compound; space group; case; functional; remark; result; measured
Fe-Pd-Pt compound FePd2Pt5; I4/mmm, tetragonal; -; DFT (r2SCAN); -; "maximum local magnetic moment 3.57 Bohr magnetons; saturation magnetic polarisation J_s 0.58 T; magnitude of the spin polarisation P at the Fermi energy 8 %; E(lowest non-FM order) − E(FM) 13 meV per magnetic atom"; -
thorium manganese carbide (Th2Mn2C3); C2/m, monoclinic; -; DFT (r2SCAN); -; "rigidity modulus 69 GPa; Young's modulus 172 GPa"; -
Ag2HgSnTeSe3; P1, triclinic; -; DFT (r2SCAN); -; formation enthalpy -0.26 eV per atom; -
Ba2YMn3O7; Pmmm; -; DFT (r2SCAN); the magnetic order is undecided; "maximum local magnetic moment 3.62 Bohr magnetons; saturation magnetic polarisation J_s 0.22 T; magnitude of the spin polarisation P at the Fermi energy 11 %; E(lowest non-FM order) − E(FM) -43 meV per magnetic atom"; -
Ta3SiC; Cmcm, orthorhombic; -; phonons alone in PBEsol, at 300 K; -; 300 K mean free path of conduction electrons 5.0 nm; -
calcium palladium arsenide (CaPd2As); Pnma, orthorhombic; -; r²SCAN, from the Fermi surface; -; average plasma frequency 2.53 eV; -
orthorhombic ZnSnN2; Pna21, orthorhombic; element: N, hole: whole; r²SCAN, with a whole hole; -; "energy of the first inflection in the nitrogen K-edge XANES in the full core-hole (FCH) approximation 398.1 eV; energy of the first absorption maximum at the nitrogen K edge in the full-core-hole (FCH) approximation 398.8 eV; absorption cross-section at the first N K-edge peak with a full core hole 1.351 Mb; photon energy of the most intense N 1s NEXAFS resonance with a full core hole 402.0 eV"; -
tetradymite-type Sb2Te2Se; R-3m, rhombohedral; -; G0W0@r²SCAN; -; "calculated target G0W0 bandgap for the scissors-shifted spectrum 0.39 eV; calculated G0W0 band gap 0.39 eV"; band gap = 0.34 eV (296 K, optical transmission)
InAl2F9; P321; (10-10) surface; DFT (r2SCAN); -; surface energy γ 0.91 J/m2; -
ordered Sr0.5Ca0.5P; P-62m, hexagonal; -; DD-RSH-CAM with spin-orbit coupling; -; calculated bandgap energy 1.15 eV; -
strontium niobium oxide (Sr3Nb4O12); Im-3m, cubic; -; r²SCAN, for the best-conducting or the mean polarisation; -; first plasmon energy E_p (best-conducting or mean polarisation) 1.82 eV; -
BaGe4O9; P321, trigonal; -; Boltzmann equation in the hybrid HSE06; -; mean relative phonon linewidth at 300 K (BTE, HSE06) 1.40 %; -